SbAs in R3m, (11-20) surface, 6.1 Å film
functional: DFT-LDA
computed band gap: 0.46 eV
measured: bulk SbAs (R3m): band gap 0 eV (metallic, no gap)

hcp In in P63/mmc, (0001) surface, 15.8 Å film
functional: DFT (r2SCAN)
computed band gap: 0.00 eV
measured: bulk In (phase not stated): band gap 0 eV (a metal, no gap)

ordered WS0.75Te1.25 in Pm
functional: DFT-LDA
density of states within about 0.4 eV of the Fermi level: 0.293 states/eV per atom

CGe3Si4 in R3m
functional: DFT (r2SCAN)
density of states within about 0.4 eV of the Fermi level: 0.052 states/eV per atom

GeSb2Te4 in R3m, two-dimensional (2D) nanosheet, 1 layer
functional: optB86b-vdW
remark: doubtful
electron affinity: 5.09 eV

TiPtSi in Pnma, (001) surface, 11.0 Å film
functional: DFT-LDA
remark: doubtful: it includes the strain energy of another functional's geometry
surface energy: 2.83 J/m²

N2OTi2 in Cmc2_1, point defect V_{O}^×, 30-atom cell, from the pure elements
functional: DFT (PBE)
defect formation energy: 6.03 eV

VTaC2 in P4/mmm
functional: DFT (PBEsol)
density of states within about 0.2 eV of the Fermi level: 0.508 states/eV per atom
mean Fermi velocity: 5.173 10⁵ m/s